According to GFN1-xTB (tight binding), Si2GeSn [Pmm2] ((001) biaxial strain, ε = +1.5%) (remark: without LO-TO splitting) has a highest phonon wavenumber at q = 0 (without LO–TO splitting) of 446 1/cm. In experiments on unstrained BaSe (NaCl type, Fm-3m), the band gap is 3.42 eV (single crystal, 2 K, indirect, X conduction band to Gamma valence band). At the MS2 level, rock-salt BaSe [Fm-3m] (-0.75% biaxial strain in the (001) plane) shows a computed VBM–CBM gap of 2.26 eV. Experimentally, unstrained CuBr (F-43m) has a band gap of 3.07 eV (1.6 K). According to r²SCAN0, copper(I) bromide [P63mc] (in the CuCl lattice) has a computed smallest valence-to-conduction band gap at the same k-point of 3.523 eV. According to PBE+D3(BJ), 2H-tin disulfide [P-3m1] ((0001) biaxial strain, ε = +0.75%) has a mean atomic volume of 22.6 A^3/atom.